Ba3FeN3 (P63/m)
functional: MACE-MPA-0 (machine-learned potential)
bulk modulus: 45 GPa

rock-salt CdTe (Fm-3m)
functional: DFT (PBEsol)
bulk modulus: 57 GPa
observed: bulk modulus 68.7 GPa (6-coordinate, high-pressure phase)

Ir
functional: DFT (PBE)
bulk modulus: 352 GPa
observed: bulk modulus 383 GPa (fcc, powder, 300 K, diamond-anvil cell x-ray diffraction)

HgCd2S2Se (P3m1, #156)
functional: PET-OMat-S (machine-learned potential)
bulk modulus: 49 GPa